Calculated properties

compound  space group  theory  highest mode slope [cm-1/GPa]  highest mode Gruneisen parameter  least Gruneisen parameter of modes from 50 cm-1  bulk modulus [GPa]  lab value
indium beta-alumina (InAl₁₁O₁₇)  -  r2SCAN meta-GGA  13.9  2.24  -2.1  169  -
Ag2CdO4  I41/a  r2SCAN meta-GGA  4.2  0.85  0.3  123  -
bismuthinite (Bi₂S₃)  Pnma, no. 62  r2SCAN+rVV10  1.9  0.21  -0.35  34  bulk modulus 38.9 GPa (powder, pressure-volume equation of state)
scheelite LaNbO₄  -  r2SCAN meta-GGA  2.1  0.31  -2.2  117  LaNbO4 (C2/c): bulk modulus 111 GPa
GeP₂  Pbam, no. 55  r2SCAN+rVV10  -1.0  -0.05  -0.15  20  -
CaGa₂As₂  R3̄m, no. 166  r2SCAN meta-GGA  5.0  1.10  0.6  62  -
ordered Fe₂Ga₀.₅Al₂.₅  Pmmm, no. 47  r2SCAN meta-GGA  5.6  1.52  0.93  109  -
NdHO  P4/nmm, no. 129  r2SCAN meta-GGA  10.1  1.05  0.75  113  -
Fe₅B₂  Cmmm, no. 65  r2SCAN meta-GGA  4.3  1.07  0.87  206  -
Heusler Co₂HfAl  -  r2SCAN meta-GGA  3.2  1.72  1.46  162  -
EuH₂  Pnma, no. 62  r2SCAN meta-GGA  21.2  0.89  0.49  45  bulk modulus 39.9 GPa (powder, compression in helium)
orthorhombic MgSiN2  Pna21  r2SCAN meta-GGA  4.7  0.91  0.0  186  bulk modulus 184 GPa (powder)